First-principles data

| Crystal | Space group | Theory | Remark | Result | experimental value |
|---|---|---|---|---|---|
| Cu2CoGeSe4 | I-42m | SevenNet-l3i5 (machine-learned potential) | - | formation energy -0.21 eV per atom | - |
| La2CuAuZn4Ge2 | Amm2 | r2SCAN | - | formation energy -0.58 eV per atom | - |
| YHf2B6 | P6/mmm | PET-OMAD-S (machine-learned potential) | without LO-TO splitting | highest zone-center phonon frequency 775 cm⁻¹ | - |
| In | I4/mmm | PBEsol | - | volume 25.5 Å³ per atom | volume = 26.14 Å³/atom (diffraction) |